Simulation summary

SrBa2PbTe4 [P2/m] by DFT-LDA -> calculated E_g (direct) 1.684 eV
tetragonal BaCu2S2, +0.75% strain applied along the [110] axis by vdW-DF-cx -> E(ε) − E(0) 0.306 meV atom⁻¹, longitudinal stress in uniaxial tension (+) or compression (−) 0.651 GPa
Ga4AlN2As3 [R3m], at 10 GPa by r2SCAN meta-GGA -> a 3.554 angstrom, unit-cell parameter c 44.54 angstrom, ρ 5.712 g/cm3, mean nearest-neighbor separation 2.125 angstrom, shortest As–neighbor distance in the first coordination shell 2.287 angstrom, distance from As to its farthest first-shell neighbor 2.376 angstrom
Cs2WF5 [P4/mmm] by PET-OMat-S (machine-learned potential) -> K_0 19 GPa
Hf3Nb3Pt2 [Pmm2], -1.5% strain applied along the [010] axis by vdW-DF2 -> cell volume per atom 19.5 Å3/atom
rhombohedral perovskite LaCuO3 by PBEsol+DMFT -> highest long-lived on-site d-electron moment in the paramagnetic (PM) phase 0.101 μB, highest instantaneous on-site magnetic moment of the d electrons 0.941 μB, quasiparticle mass enhancement 1/Z 1.323
Li2ZnSiS2Te2 [C2] by PET-OMat-S (machine-learned potential) -> cell volume per atom 23.8 Å3/atom
ZrCo5 [P6/mmm] by DFT (PBEsol) -> enthalpy of formation -0.13 eV/atom
Cs2PdTe2 [Immm] by MACE-MPA-0 (machine-learned potential) -> cell volume per atom 39.4 Å3/atom
MnFe8Pt3 [P2/m] by OFR2 (remark: not the ground state) -> DOS near E_F (about ±0.4 eV) 0.967 states/eV per atom, degree of spin polarisation around E_F -38.61 %, maximum site-projected spin moment 3.166 μB
CdHfF6 [R-3], cell parameters taken from CoHfF6 by HSE06 hybrid DFT -> calculated electronic band gap 8.01 eV
Au2InSn [Pmmn], relaxed from P21/m by DFT-LDA -> calculated electronic band gap 0.00 eV
Hf3PdNi2 [P4/mmm] by vdW-DF3-opt1 -> cell volume per atom 16.2 Å3/atom
Ga5AgSeS7 [R3m] by PET-OMat-S (machine-learned potential) -> cell volume per atom 20.3 Å3/atom
Al2Ga3N3As2 [C2], +3% biaxial strain parallel to (001), zero out-of-plane strain by r2SCAN meta-GGA -> CBM effective mass 0.12 m₀
Mn2ZrCSi [Cmcm], no spin by r2SCAN meta-GGA -> cell volume per atom 12.3 Å3/atom
B2S2O9 [C2], +1.5% biaxial strain parallel to (001), zero out-of-plane strain by HSE06+D3 -> calculated electronic band gap 9.17 eV
MnC18N5H16O4 [P-1], +4.5% strain applied along the [001] axis by r²SCAN+rVV10 (remark: doubtful) -> CBM effective mass 3.02 m₀
C6H11F6N2P [P2_1/c], under an applied pressure of 2 GPa by HSE06+D3(BJ) (remark: doubtful) -> hole effective mass m_h* harmonically averaged over directions 6.305 m₀
CaMoO4 (calcium molybdate) [P4/nbm] by HSE06 hybrid DFT -> calculated E_g (direct) 4.535 eV, median optical transition energy 9.403 eV [experiment: CaMoO4 (tetragonal scheelite, I41/a): band gap = 3.79 eV (powder, UV-vis diffuse reflectance)]
AuSb2 (gold diantimonide) [Fm-3m] by PET-OMAD-S (machine-learned potential) -> elastic stiffness c11 97.63 GPa, elastic stiffness c12 76.38 GPa, elastic stiffness c44 -11.25 GPa
Sc2Pd3ZnSi4 [P-4m2] by MACE-MPA-0 (machine-learned potential) -> VRH shear modulus G 32.17 GPa, polycrystalline Young's modulus (Hill) 89.06 GPa, elastic stiffness c11 150.9 GPa, elastic stiffness c12 105.9 GPa, elastic stiffness c13 116.2 GPa, elastic stiffness c33 185.4 GPa
Zr2PdAuGa4 [Amm2] by DFT (PBEsol) -> cell volume per atom 16.8 Å3/atom
NaAg2AlF6 [Fm-3m], at 3 GPa by HSE06 hybrid DFT -> a 7.887 angstrom, ρ 5.141 g/cm3, mean nearest-neighbor separation 2.030 angstrom, shortest F–neighbor distance in the first coordination shell 1.795 angstrom, distance from F to its farthest first-shell neighbor 1.795 angstrom, change in cell volume -4.203 %
Cd3Zn2STe4 [R3m] by r2SCAN meta-GGA -> cell volume per atom 30.6 Å3/atom
Hf6RhPb2 [P-62m], +1% strain applied along the [0001] axis by r2SCAN meta-GGA (remark: doubtful) -> E(ε) − E(0) 0.734 meV atom⁻¹
Mo5Co [C2/m] by r2SCAN meta-GGA -> enthalpy of formation 0.34 eV/atom
IrCu6 [R-3m], +1% strain applied along the [0001] axis by DFT (PBEsol) -> cell volume per atom 11.9 Å3/atom
Fe7Pt3PdNi3 [P4mm], on the lattice of Fe7Co3PdNi3 by r2SCAN meta-GGA (remark: doubtful: it relaxed to a cell whose proportions differ from the given one's by over 8%) -> elastic stiffness c13 292.7 GPa, elastic stiffness c33 331.2 GPa, elastic stiffness c44 130.5 GPa, maximum site-projected spin moment 3.199 μB, Voigt-Reuss-Hill Poisson ratio ν_VRH 0.404, longitudinal wave speed c_L in a polycrystal 5.368 km s⁻¹
ZnAl4As4Te [R3m] by DFT (PBEsol) (remark: doubtful) -> static dielectric constant κ 11.8
NiWSe4 [P2/c], +1.5% strain applied along the [100] axis by DFT-LDA -> DOS near E_F (about ±0.4 eV) 0.668 states/eV per atom
OsCuC5N6O [I4mm] by PET-OMat-S (machine-learned potential) (remark: without LO-TO splitting) -> maximum zone-center phonon frequency (no LO-TO splitting) 2257 cm⁻¹